First-principles data

formula; symmetry; system; theory; remark; calculated band gap Eg [eV]; experiment
Zr3TiSe2Te6; P2/m; -; optB88-vdW; -; 0.00; -
HfTiAgCu; P4mm; -; MS2; -; 0.00; -
AlB3N4; Pm; uniaxially strained by -1.5% along [001], zero transverse strain; DD-PBE0; -; 4.48; -
Sc2ZrZnN; P4/mmm; -; HSE06 hybrid DFT; -; 0.00; -
MgCd2Hg2Te5; I-4m2; -; HSE06 hybrid DFT; -; 1.01; -
Zr3InN; Pmmm; -; HSE06 hybrid DFT; -; 0.00; -
PbAg2Se2; P-3m1; -; DFT-LDA; doubtful: the gap is so narrow that the bands may be crossed or inverted; 0.13; -
TiTaGaC; P-3m1; -1.5% biaxial strain parallel to (0001); HSE06 hybrid DFT; -; 0.00; -
Ti2SnSe6; P-3m1; keeping the Hf2SnSe6 lattice; HSE06+D3(BJ); -; 0.51; -
thorianite (ThO2); -; -; RS-DDH; -; 6.50; band gap 5.4 eV (fluorite (cubic), single crystal, spectroscopic ellipsometry)
Ag4Al3; Immm; +2% biaxial strain parallel to (001); DFT-LDA; -; 0.00; -
GeSi2; Imma; -; r2SCAN meta-GGA; -; 0.65; -
LaRhSiN; P4/nmm; -; PBEsol+DMFT; -; 0.00; -
Y2S2Se; Immm; -; evGW0@r2SCAN; -; 3.26; -
BaPdAlGa; R3m; -; HSE06 hybrid DFT; -; 0.00; -
Sn3Se4Te2; P3m1; -; MS-PBEl; -; 0.00; -
Ga3Bi3TeSe5; Cm; -; HSE06 hybrid DFT; -; 0.38; -
MgMn2Hg2Te5; Imm2; -; r2SCAN meta-GGA; not the ground state; 0.58; -
SnSi5C6; Pmm2; -; HSE06 hybrid DFT; -; 1.66; -
In2Al5As4Bi3; R3m; +1.6% strain applied along the [1-100] axis; mBEEF; -; 0.00; -
Mg4ScAg3; Im-3m; -; HSE06 hybrid DFT; -; 0.00; -
Mg3BN3; P4/mmm; at a pressure of 5 GPa; HSE06 hybrid DFT; -; 1.36; -
Cu4SnSiS6; Cm; -; evGW@r2SCAN; -; 1.22; Cu2Sn0.5Si0.5S3 (alloy, Cc): band gap 1.4 eV
Sc2S; P-3m1; -; DFT (PBEsol); -; 0.00; -